* Pd7PtAg4 in P-1: DFT-r2SCAN mean Bader basin volume (Pd) 15.6 Å³, mean Bader basin volume (Pt) 17.6 Å³, mean Bader basin volume (Ag) 15.2 Å³
* K₂NdAcO₄ (potassium neodymium actinium oxide) in P2/m: DFT-r2SCAN energy of formation -2.8 eV per atom
* DyCu₂InO₄ (dysprosium copper indium oxide) in P-3m1: r²SCAN shifted to the HSE06 gap refractive index at 589 nm (across c) 2.19, refractive index at 589 nm (along c) 2.01
* LaIrSi in P63/mmc: DFT-r2SCAN volume 22 Å³ per atom [measured: LaIrSi (P213): volume 21.47 Å³/atom (diffraction)]
* Rh-Pd-Cu compound RhPd₂Cu₅ in I4/mmm: DFT-r2SCAN interband ε2 (0.5 eV) 89, interband ε2 (0.75 eV) 53, interband ε2 (1 eV) 39, interband ε2 (1.25 eV) 30, interband ε2 (1.5 eV) 33, interband ε2 (2 eV) 21
* CeTaO₄Br in C2/m: DFT-r2SCAN nearest neighbours (Ta–O) 1.84 Å, nearest neighbours (Ce–O) 2.19 Å, nearest neighbours (Ce–Br) 3.00 Å
* Au-Zn compound Au₅Zn₃ in Immm: DFT-r2SCAN resistivity times mean free path along worst axis 10.3 ×10⁻¹⁶ Ω m²
* NiRuP₆ (nickel ruthenium phosphide) in C2/m: DFT-r2SCAN interband ε2 (3 eV) 20, interband ε2 (5 eV) 14